Simulation summary

B1 AlP
functional: DFT-PBE
formation energy: -0.3 eV/atom
measured: AlP (F-43m): formation enthalpy = -166.5 kJ/mol (single crystal, 298 K)

VPO3, sheet, two layers, turned 180°, O over O
functional: DFT (LDA)
remark: doubtful: the run may have ended in a false, metastable or unconverged electronic or spin state
largest spin moment on one atom: 0.000 μB

vacancy-ordered double perovskite Cl6Rb2Sn [Fm-3m, No. 225]
functional: DFT-PBEsol
calculated band gap: 2.4 eV
measured: optical gap = 4.42 eV (powder, diffuse reflectance)

CoPt2Ni [Pmmm]
functional: EAM (force field)
elastic Debye temperature: 275.9 K

barium strontium chloride BaSrCl4 [Pmmn, No. 59], superlattice with a 2 + 2 repeat
functional: DFT (LDA)
shear modulus (Hill average): 14.35 GPa
Young's modulus (Hill average): 38.72 GPa
Poisson's ratio (Hill average): 0.349
longitudinal speed of sound in a polycrystal: 4.160 km/s
transverse speed of sound in a polycrystal: 2.003 km/s
elastic Debye temperature: 219.8 K

BiSbSeTe2, 2D slab
functional: DFT-HSE06
remark: doubtful
electron affinity: 4.2 eV

cadmium iodide CdI2, 2D slab
functional: PBE+D3(BJ)
ionization potential: 6.3 eV

SSeW, 2D slab, parallel-stacked bilayer, Se on top of W
functional: DFT-PBE
remark: doubtful
ionization potential: 5.7 eV

tungsten sulfide WS2 [P63/mmc, No. 194]
functional: PBE+D3(BJ)
mean electronic relative permittivity: 11.63
long-wavelength refractive index (mean over directions): 3.410
measured: refractive index = 3.75 (at 1550 nm, in the basal plane, spectroscopic ellipsometry); WS2 (3R, R3m): electronic permittivity = 6.8 (along c, from reflectance at 0.83 um, at liquid-nitrogen temperature)

intermetallic YAuZn [I4mm, No. 107]
functional: DFT-PBEsol
remark: doubtful
density of states within about 0.4 eV of the Fermi level: 0.477 states/eV per atom

NiPtFe2 [P4/mmm], 3 + 3 superlattice
functional: RPBE
magnetic moment: 1.7 μB/atom

indium sulfide InS, 2D slab
functional: HSE03
ionization potential: 6.8 eV